DFT results

Zr6SiAs2 (space group No. 189) (at the lattice parameters of Zr6SiSb2) was studied in PET-OMAD-S (machine-learned potential), where its bulk modulus B equals 86 GPa.
Within PET-OMAD-S (machine-learned potential), Ge7STe6 (space group No. 166) is found to have a second-order elastic constant C44 of 52.84 GPa, a νH of 0.260, an aggregate compressional wave velocity VP of 3.879 km s⁻¹, a polycrystalline transverse sound velocity of 2.209 km s⁻¹ and an elastic Debye temperature θD of 251.2 K.
ZrAuCuIn (space group No. 216) (at the lattice parameters of ZrRhCuIn) was studied in r2SCAN, where its theoretical Eg equals 0.0 eV.
Zr2PdMn3Al2 (space group No. 156) was studied in r2SCAN, where its net magnetization equals 1.3 μ_B/atom.
Within TPSS, BaBi2Al2O7 (space group No. 155) (remark: doubtful) is found to have a reciprocal of the direction-averaged inverse hole effective mass of 1.743 m0.
WSnTe4 (space group Cm) was studied in r2SCAN+rVV10, where its near-Fermi-level density of states (DOS, window half-width ≈ 0.2 eV) equals 0.530 states/eV per atom.
Measurements on ReSSe (alloy, P-1) find an optical gap of 1.39 eV (exciton peak in optical absorption). ReSSe (space group Cm) was studied in BEEF-vdW, where its theoretical Eg equals 0.0 eV.
AlGaNAs (space group No. 25) (Pmm2-ordered, unlike-pair fraction 44%) was studied in HSEsol, where its theoretical Eg equals 0.0 eV.
Within PBEsol+D3, Ga3AlNSb3 (space group No. 25) is found to have a theoretical Eg of 0.0 eV.
Within PBEsol, SrPt2AlGe (space group P4/nmm) is found to have a near-Fermi-level density of states (DOS, window half-width ≈ 0.2 eV) of 0.618 states/eV per atom.
Mg3MoN3 (space group No. 63) was studied in r2SCAN, where its unit-cell edge length a equals 8.396 Å, its lattice parameter b equals 8.685 Å, its lattice parameter c equals 4.415 Å, its crystallographic density Dx equals 4.351 g/cm3 and its nearest-neighbor distance averaged over all atoms equals 2.026 Å.
Within r2SCAN, Ti4Mn3Fe (space group No. 139) (I4/mmm-ordered, unlike-pair fraction 42%) is found to have a volume per atom of 13 Å^3/atom.
Within vdW-DF-C09, LaNa3Se3 (space group No. 148) (remark: doubtful: it includes the strain energy of another functional's geometry) is found to have a heat of formation of -1.5 eV per atom.
Within HSE06, CdHgZn2S4 (space group No. 121) (uniaxially strained by -2% along [001]) is found to have a theoretical Eg of 2.1 eV.
Within PBEsol, Zr6AlGaN2 (space group No. 38) is found to have a theoretical Eg of 0.0 eV.
Within HSE06+D3(BJ), C22H12Te4 (space group No. 2) (remark: doubtful: the cell isn't fully relaxed) is found to have a theoretical direct band gap of 1.576 eV and a reciprocal of the direction-averaged inverse hole effective mass of 1.825 m0.